Calculated properties

At the PET-OMat-S (machine-learned potential) level, ZnPbS2 [R-3m] (remark: without LO-TO splitting) shows a highest optical phonon frequency at Γ of 255 cm^-1.
At the PBE level, HfSi [Cmmm] shows an average DOS within approximately ±0.4 eV of the Fermi level of 0.506 states/eV per atom and a total-energy difference E − E_Pnma of 359.0 meV/atom.
At the MACE-MPA-0 (machine-learned potential) level, NaCl-type LaS shows a cell volume per atom of 25 A^3/atom. In experiments on LaS (Fm-3m), the volume is 24.24 Å³/atom (diffraction).
At the PBE+D3(BJ) level, AuGaSeTe [P-3m1] (remark: doubtful) shows an average distance from each atom to its closest neighbor of 2.561 Å.
At the GFN1-xTB (tight binding) level, 1T-PtS2 (ε_biax = -2.4% in the (0001) plane) (remark: without LO-TO splitting) shows a highest optical phonon frequency at Γ of 258 cm^-1. Experiment gives PtS2 (P-3m1) a highest zone-centre phonon of 343 cm⁻¹ (film, Raman).
At the LDA level, Fe3Mn4Pt [I4/mmm] shows a cell volume per atom of 11 A^3/atom.
At the PBEsol level, MgNiO2 [R-3m] shows a largest on-site spin moment of 1.527 Bohr magnetons.
According to PBEsol, ordered W0.5Mo0.5 [Ama2] (ε_biax = -0.8% in the (010) plane) has an average DOS within approximately ±0.2 eV of the Fermi level of 0.419 states/eV per atom, a strain-induced change in total energy of 3.222 meV/atom and a mean in-plane normal stress in the tension-positive convention of -3.933 GPa.
At the PBEsol level, ordered ZnSe0.5Te0.5 [P2] shows a lattice parameter a of 7.110 Å, a unit-cell parameter b of 4.105 Å, a c of 9.278 Å, a mass density of 6.205 g/cm³, an average distance from each atom to its closest neighbor of 2.519 Å and a β (conventional cell) of 90.19 °.
According to MACE-MPA-0 (machine-learned potential), ordered Cd0.5Mg0.5Cl2 [I-4] (remark: doubtful: it relaxed to a cell whose proportions differ from the given one's by over 8%) has a min. optical phonon freq. at Γ (imag. as negative) of 46.05 cm^-1.
According to PBEsol, La2VMnS6 [Fm-3m] (remark: not the ground state) has a mass density of 4.989 g/cm³, an average distance from each atom to its closest neighbor of 2.471 Å, a lattice parameter a of 9.153 Å and an average distance from the V site to its 6 nearest neighbors of 2.299 Å.
At the PBE level, CoNi3Si8 [Pm-3m] (ε_biax = +1% in the (001) plane, all other strains zero) shows a calculated band-gap energy of 0.0 eV.
According to r2SCAN, AlBN2 [Pmma] (remark: doubtful: it includes the strain energy of another functional's geometry) has an E_form of -1.0 eV/atom.
According to PBE+U, ErMn3Ni4O12 [Im-3] has an E_form of -1.7 eV/atom.
At the r2SCAN level, InGaAlSb3 [Cm] (remark: without LO-TO splitting) shows a highest optical phonon frequency at Γ of 309 cm^-1.
At the PBEsol level, LiCaHSiO4 [P2_1] shows an E_form of -2.6 eV/atom.